DFT results

rVV10 run on NiO (Fm-3m) (remark: not the ground state) finished: calculated band gap Eg = 0.00 eV [experiment: band gap 4.0 eV (rocksalt (cubic))]
GGA-PBE run on Ag5CdPb2 (Pmm2) finished: calculated band gap Eg = 0.00 eV
AM05 run on tetragonal PZO (PbZrO₃) (P4mm, no. 99), at the lattice parameters of PbTiO₃ finished: calculated band gap Eg = 2.11 eV
GW (G₀W₀@PBE) run on tetragonal BaTiO3 (P4mm) finished: calculated band gap Eg = 3.30 eV [experiment: band gap 3.2 eV (tetragonal)]